At the DFT (PBEsol) level, zinc lanthanum silicide (Zn2LaSi2) in P4/mmm shows a calculated bandgap of 0.00 eV. According to r2SCAN+SOC, ScAuTe2 in R-3m has a formation energy from the elements of -0.65 eV atom⁻¹. According to PET-OMAD-S (machine-learned potential), PbCd3SeTe3 in R3m has a formation energy from the elements of -0.35 eV atom⁻¹. At the SOGGA level, Eu2Rh2Al8SiGe3 in I4mm (at 16 GPa) shows a magnetic moment per atom of 0.86 μB per atom. According to rev-vdW-DF2, tin yttrium sulfide (SnY4S7) in P-3m1 (at 1 GPa) has a V/N of 24.4 A^3/atom. At the r2SCAN meta-GGA level, Ag4TeSeS6 in P1 shows a formation energy from the elements of -0.06 eV atom⁻¹. According to r2SCAN meta-GGA, InAl3PSb3 in Pmm2 has a harmonic mean of the directional hole effective masses of 0.194 m_e, an arithmetic mean of the Voigt and Reuss shear moduli of 32.19 GPa, a Young's modulus (Voigt–Reuss–Hill average) of 81.68 GPa, a polycrystalline Poisson's ratio ν (Hill average) of 0.269 and an empirical-model Hv of 4.861 GPa. At the HSE06 hybrid DFT level, Sn3Zn2SeTe4 in R3m shows a density of states N(E) averaged over approximately E_F ± 0.2 eV of 0.091 states/eV per atom. According to r2SCAN+D4, NaHSe in P4/nmm has a formation energy from the elements of -0.68 eV atom⁻¹. In the lab, NaHSe (phase not stated) shows a formation enthalpy of -27.8 kcal/mol (298 K). According to DFT (PBEsol), Sr2NiTeO6 in Immm (spins 120° spiral) has an average nearest-neighbour interatomic distance of 2.111 Å. According to rev-vdW-DF2, tungsten titanium molybdenum sulfide (W2TiMoS8) in P3m1 has a V/N of 18.2 A^3/atom. According to DFT-LDA, KOsOCl4 in C2/m has a magnetic moment per atom of 0.00 μB per atom. At the MACE-MPA-0 (machine-learned potential) level, holmium cobalt boride (HoCo3B2) in P6/mmm shows a V/N of 10.7 A^3/atom. Measurements on it find a volume of 10.99 Å³/atom (diffraction). At the HSE06 hybrid DFT level, K2SnCl4I2 in I4/mmm shows a reflectance R at λ = 589 nm of 9.334 %, an optical constant n at 589 nm of 1.880, an imaginary refractive index (589 nm) of 0.000, an optical constant n at 193 nm of 2.659 and an imaginary refractive index (193 nm) of 0.653. According to HSE06 hybrid DFT, silver tin telluride (Ag2SnTe3) in Cmc21 has a calculated direct band gap of 0.585 eV. At the BEEF-vdW level, Si9C7 in R3m (at 0.5 GPa) shows a V/N of 11.5 A^3/atom.